{"compound": "tetragonal Nb₃W₄Mo", "space_group": "P4mm", "system": "(1 1 0) face, 4.5 Å slab", "method": "r2SCAN+D3(BJ)-ATM+SOC", "work function [eV]": 4.50}
{"compound": "tetragonal Zr₃Mn₂Au", "space_group": "P4/mmm", "method": "HISS", "density of states within about 0.4 eV of the Fermi level [states/eV per atom]": 0.403}
{"compound": "WInO4", "space_group": "Pmmm", "method": "HSE06", "remark": "doubtful: it includes the strain energy of another functional's geometry", "formation energy [eV per atom]": -1.70}
{"compound": "tetragonal ScRh₂NiB", "space_group": "P4/mmm", "system": "neutral Rh-on-Sc antisite defect, calculated in a cell of 30 atoms", "method": "HSE06", "density of states within about 0.4 eV of the Fermi level [states/eV per atom]": 0.260, "spin polarisation near the Fermi level [%]": -21.57, "net spin moment of the cell [μB]": 3.251, "largest spin moment on one atom [μB]": 1.924}
{"compound": "SnGeSeTe", "space_group": "Pm", "method": "HSE06@PBE", "calculated band gap [eV]": 0.80}
{"compound": "pyrite-type SiN₂", "system": "Co replacing Si, 1 out of 16", "method": "LDA", "calculated widest gap near the Fermi level [eV]": 2.470, "calculated gap between filled and empty levels [eV]": 0.136}
{"compound": "Bi2OS2", "space_group": "P4/nmm", "method": "HSE06+D3(BJ)", "calculated widest gap near the Fermi level [eV]": 1.153, "calculated gap between filled and empty levels [eV]": 1.153, "expt.": "band gap = 0.99 eV (tetragonal layered, CeOBiS2 type, powder, diffuse reflectance)"}
{"compound": "orthorhombic RbH₂OF", "space_group": "Pnma", "system": "(0 1 0) face, 8.3 Å slab", "method": "PET-OMat-S (machine-learned potential)", "surface energy [J/m²]": 0.21}
{"compound": "NbRu3Si2", "space_group": "P4/mmm", "system": "W substituting for Nb, 1 in 4", "method": "PET-OMAD-S (machine-learned potential)", "substitution energy [eV]": 0.48}
{"compound": "monoclinic BaTeSe₂", "space_group": "C2/c", "method": "PET-OMat-S (machine-learned potential)", "formation energy [eV per atom]": -1.01}
{"compound": "monoclinic In₄HgTe₃", "space_group": "P2/c", "system": "As replacing Te (site 2 of 3), 1 out of 12", "method": "PET-OMAD-S (machine-learned potential)", "substitution energy [eV]": 0.54}
{"compound": "trigonal Hf₄CN₃", "space_group": "P-3m1", "system": "(10-10) face, 10.9 Å slab", "method": "MACE-MPA-0 (machine-learned potential)", "surface energy [J/m²]": 2.09}